formula; space group; system; theory; volume [Å³ per atom]; experiment
tetragonal ZrPtGe₂; P4/nmm; -; DFT-PBEsol; 17.0; -
monoclinic Zr₄P₂SeS₃; Pm; -; r²SCAN+D3(BJ); 21.2; -
MgHgTe2; P3m1; at 4 GPa; DFT (r2SCAN); 31.8; -
monoclinic RbKSb₂S₄; C2; ε_biax = +1.6% in the (001) plane; r²SCAN+SOC; 32.4; -
orthorhombic SrCuO₂; Cmcm; -; PET-MAD-S 1.6 (machine-learned potential); 14.3; -
orthorhombic RuIr₂; Cmcm; -; r²SCAN-L; 14.3; -
orthorhombic Zr₄RuCu; Cmmm; -; PET-OMAD-S (machine-learned potential); 18.6; -
IrNi2Ag; R-3m; -; PET-OMat-S (machine-learned potential); 13.5; -
monoclinic ScSbO₄; C2/m; -; DFT (r2SCAN); 13.7; -
SrCaCoAl; Cm; -; hybrid DFT (HSE06); 29.4; -
tetragonal K₅AgO₂S; P4/mmm; -; hybrid DFT (HSE06); 27.9; -
tetragonal NaLaYAg; P4mm; -; DFT (r2SCAN); 30.1; -
ScIn2N3; P3m1; -1% biaxial strain in the (0001) plane; PET-MAD-S 1.6 (machine-learned potential); 15.1; -
orthorhombic Hf₂ZrTiO₈; Imm2; -; CHGNet 0.3.0 (machine-learned potential); 12.4; -
tetragonal SrRuO₃; I4/mcm; -1% axial strain in the [001] direction; mBEEF; 12.2; unstrained SrRuO3 (Pnma): volume 12.08 Å³/atom (diffraction)
tetragonal BaSrSb; P4/nmm; -; SOGGA; 38.3; -
SnTaSbO6; C2; -; DFT (r2SCAN); 12.9; -
monoclinic V₂NbC₂; C2/c; -; DFT-PBEsol; 11.0; -
tetragonal Ta₂VPt; P4/mmm; -; DFT-PBEsol; 15.8; -
trigonal Ga₇AlS₈; P3m1; -1% axial strain in the [112̄0] direction; r²SCAN+rVV10; 21.5; -
trigonal SrMgCu₂Cd₂; P3̄m1; -; HSE12s; 23.0; -
hexagonal CeSH; P6₃/mmc; -; DFT (LDA); 15.5; -
orthorhombic InP; Cmc2₁; -; AM05; 25.9; InP (F-43m): volume 25.41 Å³/atom (diffraction)
tetragonal TaNi₄; I4/m; -; rev-vdW-DF2; 11.9; -